Calculated properties

Calculations on the rhombohedral ordered In0.5Ga0.5O(10-10) surface in No. 166 (5.2 Å thick film) with r²SCAN+D4 yield a workfunction of 5.61 eV.

Calculations on the P_As defect in rhombohedral rubidium potassium copper arsenide RbK2Cu3As2 in No. 166 (1 of 8 replaced) with DFT (r2SCAN) yield a calculated max. energy gap near E_F of 1.431 eV and a calculated energy separation between the highest filled and lowest empty states of 1.431 eV.

Calculations on the W_Si defect (site 1 of 5) in trigonal SiC in No. 156 (1 of 20 replaced) with DFT (PBEsol) (remark: doubtful: the moment doesn't fit the electron count, so bands are partly filled on this k-mesh) yield a calculated max. energy gap near E_F of 1.282 eV and a calculated energy separation between the highest filled and lowest empty states of 0.000 eV. When undoped SiC (4H polytype, P63mc) is measured, the band gap is 3.26 eV.

Calculations on the Sn_Bi defect in a sheet of nickel bismuth fluoride NiBi2F8 (1 of 6 replaced) with r²SCAN+rVV10 (remark: not the ground state; doubtful) yield an ionization potential (IP) of 6.58 eV.

Calculations on rhombohedral titanium indium nitride Ti2In2N in No. 166 with DFT (r2SCAN) yield a formation energy from the elements of -0.94 eV atom⁻¹.

Calculations on Na4CoO4 in P-1 with DFT (r2SCAN) (remark: not the ground state) yield a maximum atom-resolved spin moment of 3.067 Bohr magnetons.

Calculations on the orthorhombic La-Fe-Ag compound La5FeAg2(010) surface in No. 55 (6.1 Å thick film) with MS-PBEl yield a workfunction of 2.97 eV.

Calculations on the neutral Ta_Mo defect in triclinic Ta-Mo compound Ta7Mo in No. 2 (32-atom supercell, Ta-rich conditions) with hybrid DFT (HSE06) (remark: doubtful: it includes the strain energy of another functional's geometry) yield a defect formation energy of -0.06 eV.

Calculations on tetragonal InAl2P2As in No. 119 with SevenNet-l3i5 (machine-learned potential) yield a V/N of 23.6 Å³ per atom.

Calculations on the (101) surface of CaWO4 in I41/a (14.2 Å film) with hybrid DFT (HSE06) yield a CBM depth below vacuum of 1.49 eV.

Calculations on the tetragonal barium titanium rhodium phosphide BaTiRhP2(100) surface in No. 119 (3.9 Å thick film) with BEEF-vdW (remark: doubtful: it includes the strain energy of another functional's geometry) yield a surface formation energy of 1.17 J m-2.

Calculations on a neutral Al vacancy (site 2 of 3) in Y2NiAl8 in P4/mmm (33-atom cell) with r²SCAN+SOC yield a N(E) within ~0.4 eV of E_F of 0.308 states/eV per atom.